Within DSH, hexagonal TlRbLa₂O₄ (space group P6̄m2) is found to have a calculated smallest direct gap of 3.714 eV.
Within GW (G₀W₀@HSE06), monoclinic Pt₂Ge₂TeSe (space group P2₁) (-2% uniaxial strain along [010]) is found to have a calculated smallest direct gap of 1.517 eV.
rhombohedral KNbO₃ (space group R3m) (-2% biaxial strain in the (10-10) plane) was studied in r2SCAN meta-GGA, where its calculated smallest direct gap equals 3.089 eV.
MgPb3Sn2S6 (space group P3m1) (-1% biaxial strain in the (0001) plane) was studied in PBE0 (remark: doubtful: the step to a band edge, which was taken from another method's bands, may not hold here), where its calculated smallest direct gap equals 1.027 eV.
orthorhombic Li₂SiO₃ (space group Cmc2₁) (+2.4% uniaxial strain along [010]) was studied in HSE06@PBE, where its calculated smallest direct gap equals 7.329 eV.
Within SCC-DFTB (tight binding), monoclinic C (space group C2/m) (+0.5% uniaxial strain along [100]) is found to have a calculated smallest direct gap of 7.338 eV. Experiment gives unstrained C (diamond, Fd-3m) a smallest direct gap of 7.3 eV (Γ25'v to Γ15c).
Within MN12-SX, monoclinic RbTlP (space group C2/m) is found to have a calculated smallest direct gap of 0.332 eV.
orthorhombic MgZnAl₄O₈ (space group Amm2) was studied in HSE06 hybrid DFT, where its calculated smallest direct gap equals 6.245 eV and its median energy of the optical transitions equals 14.62 eV.
Within GW (G₀W₀@HSE06), trigonal SrGaSiH (space group P3m1) (+2.4% biaxial strain in the (10-10) plane, other dimensions held) is found to have a calculated smallest direct gap of 1.780 eV.
Sr4MgS5 (space group I4/mmm) was studied in r2SCAN meta-GGA, where its calculated smallest direct gap equals 2.713 eV.
Within HSE06+D3(BJ), monoclinic C₆Cl₂N₂S₄ (space group P2₁/c) (at 6 GPa) is found to have a calculated smallest direct gap of 1.126 eV.
MgCd3Zn2Te6 (space group P3m1) was studied in r2SCAN meta-GGA, where its calculated smallest direct gap equals 1.399 eV.
BaCaBiF (space group P4/nmm) was studied in HSE06 hybrid DFT, where its calculated smallest direct gap equals 1.677 eV.
triclinic C₁₀H₁₄O₄Pt (space group P1̄) was studied in r2SCAN+rVV10, where its calculated smallest direct gap equals 2.697 eV.
tetragonal NaLiWO₄ (space group I4̄) (on the lattice of NaLiCrO4) was studied in evGW0@r2SCAN, where its calculated smallest direct gap equals 8.313 eV.
Within DFT (PBEsol), orthorhombic Ba₃HfTi₂O₉ (space group Amm2) (-1.5% biaxial strain in the (010) plane) is found to have a calculated smallest direct gap of 2.769 eV.
Within HSE06@PBE, tetragonal Ba₂YTaO₆ (space group P4/mmm) is found to have a calculated smallest direct gap of 2.599 eV. As measured, Ba2YTaO6 (Fm-3m) has a band gap of 4.6 eV (powder, diffuse reflectance).
Within r2SCAN meta-GGA, trigonal In₂ZrCl₆ (space group P3̄1m) (at 3 GPa) is found to have a calculated smallest direct gap of 1.795 eV.
cubic Ba₂LuBiO₆ (space group Fm3̄m) was studied in HSE06 hybrid DFT, where its calculated smallest direct gap equals 3.599 eV and its energy relative to the R-3 structure equals 5.01 meV/atom.
Within DFT (PBEsol), trigonal Cd₃HgSSe₃ (space group P3m1) (remark: doubtful: the gap is so narrow that the bands may be crossed or inverted) is found to have a calculated smallest direct gap of 0.099 eV.
orthorhombic AlNbO₄ (space group Cmcm) was studied in sX-LDA, where its calculated smallest direct gap equals 5.133 eV.
Cd2Nb2O7 (space group C2/m) (on the lattice of Ca2Nb2O7) was studied in DFT (PBEsol), where its calculated smallest direct gap equals 3.145 eV.
trigonal GaAlPAs (space group P3m1) (+1.5% biaxial strain in the (0001) plane) was studied in GW (G₀W₀@PBE), where its calculated smallest direct gap equals 1.517 eV.
Within HSE06 hybrid DFT, In3GaSb4 (space group I-42m) is found to have a calculated smallest direct gap of 0.320 eV.